First-principles data

With r²SCAN, we obtain for Cu₃N₂I₃ in Pmma (remark: the crystal is unstable) an energy given off on taking up O2 of 3.47 eV per molecule.

With G0W0 with spin-orbit coupling, we obtain for BaHAt in R3̄m a calculated band gap of 3.51 eV.

With PBE, we obtain for LuPdTl in P-62m a magnetic moment of 0.00 μB per atom.

Calculations on Co₃F₁₀ in P1̄ with r²SCAN+U yield a largest atomic moment of 3.09 μB, a magnetisation of 0.21 T and a lead of parallel spins over the best other order of -88 meV per magnetic atom.

Calculations on wurtzite CdS in P6₃mc with GW (G0W0 from r²SCAN) yield a calculated band gap of 2.42 eV. As measured, CdS (P63mc) has a band gap of 2.4 eV (bulk).

With r²SCAN+rVV10, we obtain for Sr(OH)2 in P-3m1 a formation energy of -1.99 eV per atom. When Sr(OH)2 (Pnma) is measured, the formation enthalpy is -228.7 kcal/mol (298 K).

Calculations on Sr₂Pd₂Ge in Fdd2 with r²SCAN yield a density of 6.40 g/cm³, an energy above competing phases of -40 meV/atom, a cohesive energy of 3.89 eV/atom and a states at Fermi level of 0.10 per eV per atom.

With HSE06, we obtain for ScCrO3 in R3c a calculated band gap of 4.62 eV.

Calculations on RhPSe in P213 with r²SCAN yield a static dielectric constant of 20.6.

With r²SCAN+U, we obtain for MnReCl₆ in P312 a largest atomic moment of 4.48 μB, a magnetisation of 0.00 T and a lead of parallel spins over the best other order of -12 meV per magnetic atom.

Calculations on Ca₄Hg₃Fe₂O₁₀ in R3̄m with r²SCAN+U yield a formation energy of -2.04 eV per atom.

Calculations on K₃TiCl₂F₄ in Pmna with r²SCAN+U yield a magnetic moment of 0.00 μB per atom.

Calculations on α-TeI in P-1 with r²SCAN+rVV10 yield a volume of 39.0 Å³ per atom. In the lab, TeI (P-1) shows a volume of 38.50 Å³/atom (diffraction).

With r²SCAN, we obtain for SrPd2AuAl2 in Cmmm a volume of 19.2 Å³ per atom.

Calculations on Sc2NiB6 in P4/mbm with PBE yield a volume of 9.5 Å³ per atom.

With r²SCAN, we obtain for MgAg₄Al₃ in Im3̄m a magnetic moment of 0.00 μB per atom.

With r²SCAN+U, we obtain for KVMoF6 in Cm a calculated least direct gap of 3.05 eV.

Calculations on SrOs4Si4 in P42/nmc with r²SCAN yield a density of 11.10 g/cm³, a cohesive energy of 6.23 eV/atom and a states at Fermi level of 0.55 per eV per atom.

Calculations on Li₂O in P6₃mc with HSE06 yield a calculated least direct gap of 6.82 eV.

With r²SCANh, we obtain for MgSnO₃ in R3c a calculated least direct gap of 4.27 eV and a density of 5.76 g/cm³.

Calculations on S18Cl2 in C2 with r²SCAN+D4 yield a formation energy of 0.00 eV per atom.

Calculations on KH₄Cl₅ in I4₁md (start: r²SCAN) with GW (G0W0 from r²SCAN) yield a calculated band gap of 8.81 eV.

With PBE, we obtain for Rb₂LuBr₄Cl in Cmcm a volume of 40.1 Å³ per atom.

Calculations on Y₂Cu₃Be₄ in R3̄m with PBE yield a formation energy of -0.11 eV per atom.

With r²SCAN+U, we obtain for FeF4 in P42/mnm a formation energy of -2.04 eV per atom.

With HSE06, we obtain for MgP₂O₆ in C2/c a calculated band gap of 7.78 eV.

Calculations on LiNH2 in Fddd with HSE06 yield a magnetic moment of 0.00 μB per atom.

With r²SCAN, we obtain for CsAlI₄ in I4̄ an electronic permittivity by r2SCAN of 3.43.

With r²SCAN, we obtain for Ti₂MnFeCo₄ in R3m a largest atomic moment of 3.41 μB, a magnetisation of 1.24 T, a size of the spin polarisation at Fermi level of 25 % and a lead of parallel spins over the best other order of 55 meV per magnetic atom.

With r²SCAN, we obtain for Ba₂PmNbO₆ in I4/m a volume of 15.7 Å³ per atom.

Calculations on La₄BiO₄I in P4/mmm with r²SCAN+rVV10 yield a formation energy of -3.09 eV per atom.

With PBE, we obtain for ZrNiSb in Pnma a density of 8.32 g/cm³, an energy above competing phases of 4 meV/atom, a cohesive energy of 5.19 eV/atom and a states at Fermi level of 0.53 per eV per atom.